Simulation summary

formula; symmetry; system; functional; result; experiment
HfTi3C3N; R3m; -0.5% biaxial strain in the (0001) plane; PBEsol; "lattice constant a 3.075 Å; lattice constant c 30.11 Å; density 7.522 g/cm³; mean distance to the nearest neighbour 2.155 Å; shortest distance from Hf to its first shell of neighbours 2.203 Å; longest distance from Hf to its first shell of neighbours 2.232 Å"; -
Cd5HgS3Se3; Cm; +3% biaxial strain in the (001) plane; PBEsol; "lattice constant a 16.06 Å; lattice constant b 4.353 Å; lattice constant c 9.691 Å; density 5.589 g/cm³; mean distance to the nearest neighbour 2.575 Å; shortest distance from Se to its first shell of neighbours 2.629 Å"; -
CoNi3Si8; Cmmm; -1.5% uniaxial strain along [001]; PBE; "lattice constant a 7.647 Å; lattice constant b 10.89 Å; lattice constant c 3.775 Å; density 4.858 g/cm³; mean distance to the nearest neighbour 2.321 Å; shortest distance from Si to its first shell of neighbours 2.311 Å"; -
ordered PbZr0.5Ti0.5O3; Amm2; +3% biaxial strain in the (001) plane; PBEsol; "lattice constant a 8.172 Å; lattice constant b 5.944 Å; lattice constant c 5.791 Å; density 7.668 g/cm³; mean distance to the nearest neighbour 2.024 Å; shortest distance from Pb to its first shell of neighbours 2.353 Å"; -
ordered NbAs0.25P0.75; Cm; -; LDA; "lattice constant a 11.79 Å; lattice constant b 3.317 Å; lattice constant c 6.696 Å; density 7.137 g/cm³; mean distance to the nearest neighbour 2.516 Å; β of the conventional cell 106.5 °"; -
Nb3Ru2CoGe3; Ima2; -; PBE; "lattice constant a 7.367 Å; lattice constant b 11.37 Å; lattice constant c 6.562 Å"; -
GeBiSb3Te7; P3m1; -; rev-vdW-DF2; "lattice constant a 4.325 Å; lattice constant c 23.76 Å; density 6.645 g/cm³; mean distance to the nearest neighbour 3.043 Å"; -
MoSeTe; -; atomically thin sheet; PBEsol; "lattice constant a 3.377 Å; lattice constant b 5.825 Å; mean distance to the nearest neighbour 2.579 Å; height between the outermost atoms 3.753 Å"; -
BaRu2SnO6; P4/mmm; at 8 GPa; LDA; "lattice constant a 3.891 Å; lattice constant c 7.583 Å; density 8.015 g/cm³; mean distance to the nearest neighbour 2.073 Å; mean distance from the Ba site to its 12 nearest neighbours 2.799 Å"; -
cinnabar (HgS); P3221; -; PBE+D3(BJ); "lattice constant a 4.165 Å; lattice constant c 9.510 Å; density 8.111 g/cm³; mean distance to the nearest neighbour 2.410 Å; shortest distance from S to its first shell of neighbours 2.410 Å; longest distance from S to its first shell of neighbours 2.410 Å"; a = 4.149, c = 9.495 Å (α, cinnabar), density = 8.1 g/cm³ (trigonal, red, 293 K)
Mn5CuF12; Cmmm; -; PBE+U; "lattice constant a 6.923 Å; lattice constant b 6.959 Å; lattice constant c 9.969 Å"; -
tetragonal germanium(IV) oxide; -; +3% biaxial strain in the (001) plane; PBE; "lattice constant a 4.621 Å; lattice constant c 2.861 Å; density 5.688 g/cm³; mean distance to the nearest neighbour 1.893 Å; shortest distance from Ge to its first shell of neighbours 1.893 Å; longest distance from Ge to its first shell of neighbours 2.027 Å"; "unstrained GeO2 (P42/mnm): a = 4.407, c = 2.862 Å (powder); unstrained GeO2 (tetragonal, P42/mnm): density = 6.239 g/cm³ (298 K)"
Sb2RuCoO6; P4mm; at 1 GPa; rev-vdW-DF2; "lattice constant a 3.728 Å; lattice constant c 8.950 Å; density 6.669 g/cm³; mean distance to the nearest neighbour 1.990 Å; shortest distance from Co to its first shell of neighbours 1.908 Å; longest distance from Co to its first shell of neighbours 1.971 Å"; -
ordered Mg0.5Zn0.5O; C2/m; +2% uniaxial strain along [010]; r2SCAN; "lattice constant a 15.48 Å; lattice constant b 3.058 Å; lattice constant c 5.153 Å; density 5.256 g/cm³; mean distance to the nearest neighbour 2.096 Å; shortest distance from Zn to its first shell of neighbours 2.100 Å"; -
Li2CoCl4; Cmmm; +0.5% uniaxial strain along [010]; PBEsol; "lattice constant a 7.153 Å; lattice constant b 10.10 Å; lattice constant c 3.561 Å; density 2.771 g/cm³; mean distance to the nearest neighbour 2.441 Å; shortest distance from Co to its first shell of neighbours 2.406 Å"; Li2CoCl4 (low temperature orthorhombic, Cmmm): a = 7.139, b = 10.19, c = 3.594 Å (3.5 K, neutron powder diffraction, on the paper's own axes)
ordered W0.5Mo0.5O3; P4cc; -; PBEsol; "lattice constant a 5.212 Å; lattice constant c 7.932 Å; density 5.791 g/cm³; mean distance to the nearest neighbour 1.817 Å; shortest distance from Mo to its first shell of neighbours 1.717 Å; longest distance from Mo to its first shell of neighbours 1.893 Å"; -